We ran r2SCAN on LiSiBO4 in C222_1 and found that its V/N is 9.4 Å3/atom. Experimentally, LiSiBO4 (I-4) has a volume of 9.29 Å³/atom (diffraction).